Simulation summary

Within PBEsol, Fe3Ni4Ga (P4/mmm) is found to have a net moment of 1.20 μB/atom. Within HSE06, GaMgPt₂ (P4/mmm, #123) is found to have an energy of formation of -0.88 eV/atom. Within SevenNet-0 (machine-learned potential), GaMo₂C (R3m, #160) is found to have a shear modulus (Hill average) of 50.53 GPa, a Young's modulus (Hill average) of 138.3 GPa, an elastic constant C11 of 250.8 GPa, an elastic constant C12 of 129.3 GPa, an elastic constant C13 of 139.4 GPa and an elastic constant C33 of 263.9 GPa. ZnHgMgSe₃ (P3m1, #156) ((11-20) biaxial strain, ε = -1%) was studied in HSE06, where its calculated band gap equals 1.19 eV. Within r2SCAN, TlAlCu₂Se₄ (I-4, #82) is found to have a lowest optical phonon at the zone centre (negative if imaginary) of 54.41 cm⁻¹, a mean lattice thermal conductivity at 300 K of 3.382 W/(m K), a lattice thermal conductivity across the c axis at 300 K of 3.479 W/(m K), a lattice thermal conductivity along the c axis at 300 K of 3.189 W/(m K) and a mean lattice thermal conductivity at 300 K with a single isotope of each element of 3.398 W/(m K). Zr₂CN₄ (P-3m1, #164) was studied in SCAN+rVV10, where its calculated smallest direct gap equals 2.630 eV. Within Stillinger-Weber (force field), ZnHg₃Se₄ (Amm2, #38) (pressure: 2 GPa) is found to have a volume of 25.8 Å³/atom. Within vdW-DF-C09, germanium telluride (Cmcm, #63) (remark: doubtful: it relaxed to a cell whose proportions differ from the given one's by over 8%) is found to have a volume of 30.0 Å³/atom. As measured, GeTe (Fm-3m) has a volume of 26.81 Å³/atom (diffraction). Within HSE06, CdAgLaSb₂ (P3m1, #156) is found to have a volume of 28.7 Å³/atom. Within r2SCAN, GaTiN₂ (P4/mmm, #123) is found to have a bulk modulus of 242 GPa. Within LDA, Zn₃PdCa₂ (R-3m, #166) is found to have a volume of 17.8 Å³/atom. MnC₂N₂SeS (Cm, #8) was studied in r2SCAN+rVV10 (remark: not the ground state), where its lowest optical phonon at the zone centre (negative if imaginary) equals 75.12 cm⁻¹. Ta₂VN₃ (R32, #155) (in the VW₂N₃ lattice) was studied in PBEsol, where its calculated band gap equals 0.00 eV. Within PBEsol, Hf2Ta3Pt (R-3m) is found to have a bulk modulus of 190 GPa. Within CHGNet 0.3.0 (machine-learned potential), zirconium diphosphide (P6/mmm, #191) is found to have a volume of 16.0 Å³/atom. In the lab, ZrP2 (Pnma) shows a volume of 16.69 Å³/atom (diffraction). Within r2SCAN+SOC, wolframite-type indium vanadate ((100) biaxial strain, ε = +1.5%) is found to have an energy relative to the unstrained cell of 3.882 meV/atom and a mean in-plane stress, positive in tension of 3.739 GPa. K₂HSeI (P2₁/m, #11) was studied in TM, where its mean electron mass equals 0.35 m_e. Within r2SCAN, CdZnMg₂Te₄ (Pm, #6) ((001) biaxial strain, ε = +2.4%) is found to have a volume of 33.7 Å³/atom. Cu₂BaSiS₄ (I-42m, #121) was studied in TASK (remark: doubtful), where its mean electron mass equals 0.49 m_e. WRu (Pmma) was studied in PBEsol (remark: without LO-TO splitting), where its top optical phonon equals 215 cm-1. Within PET-OMat-S (machine-learned potential), Zn₄Be₂Se₂Te₃S (Cm, #8) is found to have an energy of formation of -0.57 eV/atom. InCd₂AgS₄ (I-42m, #121) (pressure: 1.5 GPa) was studied in HSE06, where its calculated band gap equals 1.80 eV. zinc telluride (F-43m, #216) ([001], [110] shear strain component = +4.5%) was studied in r2SCAN, where its lowest optical phonon at the zone centre (negative if imaginary) equals 171.2 cm⁻¹, its mean electronic relative permittivity equals 7.877 and its long-wavelength refractive index (mean over directions) equals 2.807. In experiments on unstrained ZnTe (cubic, point group -43m, F-43m), the refractive index is 3.01 (single crystal, at 616 nm). In experiments on unstrained ZnTe (sphalerite, F-43m), the electronic permittivity is 7.28. Zn₂SSe (R3m, #160) was studied in PBEsol on HSE06 bands + spin-orbit coupling, where its electron mobility at 300 K (mean over directions) equals 508.4 cm²/(V s), its electron mobility at 300 K (in the basal plane) equals 508.9 cm²/(V s), its electron mobility at 300 K (along c) equals 507.3 cm²/(V s), its electron mobility at 300 K (in the strained plane, on average) equals 508.9 cm²/(V s), its electron mobility at 300 K (normal to the strained plane) equals 507.3 cm²/(V s) and its hole mobility at 300 K (mean over directions) equals 80.77 cm²/(V s). Within HSE06, Al₄IrRh₃ (P4/mmm, #123) is found to have a lowest optical phonon at the zone centre (negative if imaginary) of 86.25 cm⁻¹. Within HSE06, NaAgCdGeSe4 (I-4) (+1% uniaxial strain along [100], other dimensions held) is found to have a lowest optical phonon at the zone centre (negative if imaginary) of 34.94 cm⁻¹. Within r2SCAN, Ra₂Rb₂S₂O (Cm, #8) is found to have an energy of formation of -1.77 eV/atom. SiSSe (Cmmm) was studied in r2SCAN+D3(BJ), where its calculated band gap equals 2.46 eV. Au₅Nb (Cmmm, #65) was studied in r2SCAN, where its density equals 16.91 g/cm³, its mean distance to the nearest neighbour equals 2.808 Å, its lattice constant a equals 4.391 Å, its lattice constant b equals 12.01 Å, its lattice constant c equals 4.016 Å and its mean distance from the Au site to its 12 nearest neighbours equals 2.931 Å. Sn₃TiTe₄S₄ (P2/m, #10) was studied in rVV10, where its density equals 5.219 g/cm³, its mean distance to the nearest neighbour equals 2.708 Å, its lattice constant a equals 6.357 Å, its lattice constant b equals 3.708 Å, its lattice constant c equals 14.08 Å and its β of the conventional cell equals 91.87 °. HgLaSbO (P4/nmm, #129) was studied in r2SCAN, where its volume equals 23.3 Å³/atom. Within PBEsol, altaite (lead telluride) is found to have a longitudinal speed of sound in a polycrystal of 3.124 km/s, a transverse speed of sound in a polycrystal of 1.806 km/s and an elastic Debye temperature of 185.3 K. In the lab, it shows a longitudinal speed of sound of 2900 m/s (NaCl type), a transverse speed of sound of 1610 m/s (300 K, ultrasonic pulse-echo) and a Debye temperature of 130 K (calorimetric, average over 20-260 K).